Calculated properties

| compound | symmetry | case | theory | remark | result | observed |
|---|---|---|---|---|---|---|
| rhombohedral Co2Al3(10-11) surface | R-3m | 4.7 Å slab | DFT-LDA | doubtful | spin polarization P close to the Fermi level -33.40 % | - |
| monoclinic MgCuInTe3(010) surface | Cm | 4.4 Å slab | GGA-PBEsol | - | electron affinity χ 3.68 eV | - |
| tetragonal Cu2CdSiS4 | I-42m | Bi-for-Cd substitution (Bi_Cd), 1 of 5 replaced | r²SCAN+D3(BJ)-ATM | - | calculated occupied-unoccupied gap 0.736 eV | - |
| tetragonal MgAg2SiS4(100) surface | I-42m | 13.7 Å slab | GGA-PBEsol | - | ionization potential (IP) 6.30 eV | - |
| orthorhombic Nb5Ge(010) surface | Cmmm | 20.3 Å slab | SevenNet-l3i5 (machine-learned potential) | - | surface formation energy 2.16 J/m^2 | - |
| orthorhombic Zr2PtSi2(100) surface | Immm | 3.8 Å slab | HSE12 | doubtful | average DOS within approximately ±0.2 eV of the Fermi level 0.647 states/eV per atom | - |
| orthorhombic Zr2MoSi6(001) surface | C222 | 20.0 Å slab | GGA-PBEsol | - | work function Φ 3.43 eV | - |
| tetragonal ZrIrRhIn | I-4m2 | neutral vacant Ir site (Va_Ir), 32-site supercell | r²SCAN | - | mean outward relaxation of the nearest neighbours around the defect -0.020 angstrom; maximum atomic displacement in the host lattice 0.080 angstrom | - |
| monoclinic Au | C2/m | - | PET-OMat-S (machine-learned potential) | - | volume per atom 18.0 Å^3/atom | Au (Fm-3m): volume = 16.96 Å³/atom (diffraction) |
| orthorhombic Li5NBr2 | Immm | neutral interstitial Br (Br_i), 40-site supercell | r²SCAN+D3(BJ)-ATM | - | calculated width of the largest electronic gap close to EF 1.895 eV; calculated occupied-unoccupied gap 0.652 eV | - |
| ScBi2SbSe6 | Cm | - | r²SCAN-L | - | calculated band gap 0.97 eV | - |
| orthorhombic ordered Si0.5Ge0.5(100) surface | Pmma | H-terminated 7.8 Å slab | r²SCAN+SOC | - | electron affinity χ 3.34 eV | - |